- trigonal Al3PAs2 [P3m1]: DFT (PBEsol) volume 22 Å³ per atom
- SbBa3 [Fm-3m]: BLYP volume 46 Å³ per atom
- hexagonal Y2InGaO6 [P-6m2], at 4 GPa: PET-OMAD-S+D3(BJ) (machine-learned potential) volume 13 Å³ per atom
- trigonal PbSn2SSe2 [P3m1]: DFT (PBEsol) volume 26 Å³ per atom
- tetragonal Sr2RuNbO6 [P4/mmm], at 1.5 GPa: DFT (PBE) volume 13 Å³ per atom
- orthorhombic tridymite (silicon(IV) oxide) [C2221]: BKS (force field) volume 15 Å³ per atom; vs expt.: volume 15.08 Å³/atom (diffraction)
- orthorhombic HfTiSi2O8 [Pmmm], -1.5% biaxial strain in the (010) plane: PET-OMAD-S+D3(BJ) (machine-learned potential) volume 9 Å³ per atom
- orthorhombic SrYCo4C4 [F222]: DFT (PBEsol) volume 11 Å³ per atom
- tetragonal LuYAl2O6 [P4/mmm], at 6 GPa: DFT (PBEsol) volume 10 Å³ per atom
- rhombohedral Pb6SnS7 [R-3]: DFT (PBEsol) volume 25 Å³ per atom
- Ni2NBr [P-6m2]: DFT (PBE) volume 13 Å³ per atom
- B2 LuAu, +2% biaxial strain in the (001) plane: DFT (PBEsol) volume 21 Å³ per atom; vs expt.: unstrained LuAu (Pm-3m): volume 21.35 Å³/atom (diffraction)
- CsCl-type LiAg: DFT (PBEsol) volume 15 Å³ per atom; vs expt.: volume 15.90 Å³/atom (diffraction)
- hexagonal HfWN2 [P-6m2]: MACE-MPA-0 (machine-learned potential) volume 13 Å³ per atom
- trigonal ScCu2GaO4 [P-3m1], -1.6% uniaxial strain along [0001]: MACE-MPA-0 (machine-learned potential) volume 12 Å³ per atom
- monoclinic W2Sn2SeTe7 [Pm]: optB88-vdW volume 31 Å³ per atom
- tetragonal PdAuAg6 [P4/mmm], -1.6% biaxial strain in the (001) plane: EAM (force field) volume 16 Å³ per atom
- rhombohedral BiAlO3 [R3c], -2% biaxial strain in the (0001) plane: r2SCAN meta-GGA volume 11 Å³ per atom
- titanium(IV) oxide(B) [C2/m], +3.6% uniaxial strain along [010]: Buckingham (force field) volume 12 Å³ per atom; vs expt.: unstrained TiO2 (P42/mnm): volume 10.41 Å³/atom (diffraction)
- rhombohedral NaCrSe2 [R-3m], +1.5% uniaxial strain along [1-100]: PBEsol+U volume 21 Å³ per atom; vs expt.: unstrained NaCrSe2 (R-3m): volume 20.50 Å³/atom (300 K, diffraction)
- Pb3HgO4 [P4/mmm]: rVV10 volume 18 Å³ per atom
- orthorhombic ordered Ga0.25In0.75As [Pmm2]: revTPSS volume 27 Å³ per atom
- hexagonal La5Sn3 [P63/mcm]: PET-MAD-S 1.6 (machine-learned potential) volume 34 Å³ per atom
- monoclinic GeSi2N4 [P21/m], -1% biaxial strain in the (001) plane: PET-OMAD-S (machine-learned potential) volume 11 Å³ per atom